Calculations on Y$_2$ScGaN$_4$ (space group R3m, #160) with GGA-PBEsol yield a calculated lowest direct bandgap of 1.303 eV.
With LDA, we obtain for a Si substitutional on Ge (SiGe) (next to 1 Al, 4 In and 4 Mn) in InMn$_2$AlGe$_2$ (space group P4mm, #99) (25% Si doping) a density of states N(E) averaged over approximately E$_F$ ± 0.4 eV of 0.646 states/eV per atom, a spin polarization near the Fermi level of -34.91 %, a total magnetic moment per cell of 6.873 μB and a highest spin moment of any atom of 1.723 μB.
Calculations on a P substitutional on S (PS) in a sheet of MoSSe (at an equibiaxial in-plane strain of +1%, 1 of every 12 replaced) with GGA-PBEsol (remark: doubtful) yield a CBM depth below vacuum of 5.03 eV.
Calculations on a Zr substitutional on Ti (ZrTi) in TiPt$_3$ (space group Cmmm, #65) (25% Zr doping, -0.5% biaxial strain in the (110) plane) with GGA-PBE yield a density of states N(E) averaged over approximately E$_F$ ± 0.4 eV of 0.438 states/eV per atom.
Calculations on Te (space group P3$_1$21, #152) with LDA yield an average volume per atom of 32.1 A^3/atom. In the lab, Te (P3121) shows a volume of 33.94 Å³/atom (diffraction).
With GGA-PBE, we obtain for an isolated sheet of NbSe$_2$ (space group P6$_3$/mmc, #194) (4-layer slab) a density of states N(E) averaged over approximately E$_F$ ± 0.2 eV of 0.885 states/eV per atom.
With LDA, we obtain for Cu3Au-type VPt$_3$ a density of states N(E) averaged over approximately E$_F$ ± 0.2 eV of 1.158 states/eV per atom, a mean Fermi speed of 2.522 10⁵ m/s, a spin polarization near the Fermi level of 74.04 % and a highest spin moment of any atom of 1.291 μB. In the lab, VPt3 (phase not stated) shows an ordered moment of 1 μB (for V, 1.7 K, atomically ordered).
Calculations on the (001) surface of pyrite-type CdS2 (space group Pa-3) (6.3 Å film) with PBE+rVV10L (remark: doubtful: it includes the strain energy of another functional's geometry) yield an E$_{surf}$ of 0.32 J/m².
Calculations on a ZnGeN$_2$(0 1 0) slab (space group P2$_1$/c, #14) (film thickness 9.6 Å) with r²SCAN yield a CBM depth below vacuum of 4.24 eV.
With PBE+D3(BJ), we obtain for Bi$_2$Sb$_2$Se$_3$Te$_3$ (space group P$\bar{1}$, #2) an a-axis length of 4.215 angstrom, a unit-cell edge length b of 7.304 angstrom and a lattice parameter c of 9.988 angstrom.
Calculations on an isolated sheet of H$_2$NiO$_2$ (space group P$\bar{3}$m1, #164) (2-layer slab) with r2SCAN+rVV10 yield a calculated energy gap of 1.91 eV. When H2NiO2 (P-3m1) is measured, the optical gap is 3.7 eV (approximate, p-type, discharged electrode material, optical absorption).
With AM05, we obtain for a rh-In$_2$O$_3$(0001) slab (film thickness 4.9 Å) a CBM depth below vacuum of 4.22 eV. Experimentally, In2O3 (Ia-3) has an electron affinity of 4.5 eV.